First-principles data

PET-OMAD-S (machine-learned potential) predicts that trigonal Al3PAs2 in P3m1, No. 156 has a bulk modulus B0 of 72 GPa.
EAM (force field) gives W3Al in Immm (+3.6% uniaxial strain along [001], other dimensions held) an E_strained − E_unstrained of 24.49 meV per atom and a uniaxial normal stress (compression negative) of 13.08 GPa.
PBEsol predicts that rhombohedral ordered CdSe0.5Te0.5 in R-3m, No. 166 (+1.2% uniaxial strain parallel to [0001]) has a cell parameter a of 4.076 Å, a c lattice constant of 20.68 Å, a crystal density of 7.222 g/cm^3, a mean nearest-neighbour distance of 2.882 Å, a minimum distance from Cd to its nearest neighbors of 2.846 Å and a largest Cd–ligand distance in the first coordination shell of 2.991 Å.
LDA gives hexagonal Y2MgSe4 in P-6m2, No. 187 a ΔHf of -1.45 eV/atom.
Measurements on unstrained Co3Nb (C15, Fd-3m) find a saturation moment per atom of 0.128 μB. PBEsol gives cubic Co3Nb in Pm-3m, No. 221 (in the NbZn3 lattice) a magnetic moment of 0.45 μB per atom.
PBEsol gives monoclinic Cs2PNO6 in Pm, No. 6 (+1% (100) biaxial strain) a largest Cs–ligand distance in the first coordination shell of 3.675 Å and an out-of-plane strain ε⊥ for the (100) orientation of -1.229 %.
PBE predicts that rhombohedral Al2GaGdO6 in R3, No. 146 has a crystal density of 6.001 g/cm^3, a mean nearest-neighbour distance of 1.957 Å, a cell parameter a of 5.179 Å, a c lattice constant of 13.47 Å and a mean distance between the gadolinium site and the 6 closest atoms of 2.362 Å.
WC gives Cu3VSe4 in P-43m a computed band-gap energy of 0.83 eV.
PBE predicts that rhombohedral zinc silicon nitride in R3m, No. 160 (remark: doubtful) has a low-frequency dielectric constant of 11.4.
MACE-MPA-0 (machine-learned potential) predicts that rhombohedral SnGeSeTe in R3m, No. 160 (+1% uniaxial strain parallel to [0001]) has an E_strained − E_unstrained of 0.134 meV per atom and a uniaxial normal stress (compression negative) of 0.150 GPa.
MACE-MPA-0 (machine-learned potential) gives trigonal Hg2Cd4SeTe5 in P3m1, No. 156 (+1.2% (0001) biaxial strain) an E_strained − E_unstrained of 2.120 meV per atom and a mean in-plane normal stress in the tension-positive convention of 0.784 GPa.
LDA predicts that VMoSe4 in P-6m2 has an average DOS within approximately ±0.2 eV of the Fermi level of 0.435 states/eV per atom, a spin polarisation of the electronic states near the Fermi level of -17.31 % and a maximum site-projected spin moment of 0.549 μ_B.
PET-OMat-S (machine-learned potential) predicts that Ta2Ru3Co3 in Pmmm has a lowest q = 0 optical phonon frequency ν_opt (minus sign if imaginary) of 101.0 cm⁻¹.
PET-OMat-S (machine-learned potential) predicts that cubic TiKH3 in Pm-3m, No. 221 (remark: not the ground state) has a volume of 12.9 A^3/atom.
Experiment gives Cu2Se (F-43m) a volume of 16.60 Å³/atom (diffraction). PBE+D4 gives antifluorite Cu2Se in Fm-3m a volume of 15.9 A^3/atom.
PET-MAD-S 1.6 (machine-learned potential) gives CrReO6 in P4/mmm (at 5 GPa) a volume of 12.2 A^3/atom.
Measurements on BP (F-43m) find a band gap of 2.2 eV (powder, optical spectroscopy). PBE0 gives zinc blende boron phosphide in F-43m, No. 216 a computed band-gap energy of 2.82 eV.
HSE06@PBE predicts that a free-standing 2D crystal of ordered Sn0.5Ge0.5S (+1.5% in-plane uniaxial strain perpendicular to the shortest lattice vector, other dimensions fixed) has a computed lowest direct bandgap of 2.033 eV.
MACE-MPA-0 (machine-learned potential) gives trigonal Ru2Nb3Ta3C4 in P-3m1, No. 164 (-1% uniaxial strain parallel to [1-100]) an E_strained − E_unstrained of 1.284 meV per atom and a uniaxial normal stress (compression negative) of -3.106 GPa.
r2SCAN+SOC predicts that MoReS3Se in P3m1 has an average DOS within approximately ±0.2 eV of the Fermi level of 0.405 states/eV per atom.
PET-OMAD-S (machine-learned potential) predicts that monoclinic Zn2Cd2Se3Te in Pm, No. 6 has a bulk modulus B0 of 52 GPa.
PBEsol predicts that Hf3ZrSe8 in Amm2 (-1.5% biaxial strain in the (001) plane, other dimensions held) has an E_strained − E_unstrained of 7.849 meV per atom and a mean in-plane normal stress in the tension-positive convention of -3.727 GPa.
PBEsol gives orthorhombic ordered Ta5Ge2.5Si0.5 in Fmm2, No. 42 a cell parameter a of 9.317 Å, a b-axis length of 11.94 Å, a c lattice constant of 9.312 Å, a crystal density of 14.12 g/cm^3, a mean nearest-neighbour distance of 2.603 Å and a minimum distance from Ge to its nearest neighbors of 2.498 Å.
As measured, MnLaSi2 (Cmcm) has a net moment of 0.45 μB/atom (extrapolated to infinite field, at 4.2 K, by magnetic measurements, on a polycrystal). PBE gives orthorhombic MnLaSi2 in Cmcm, No. 63 (+2.4% (100) biaxial strain) a magnetic moment of 0.48 μB per atom.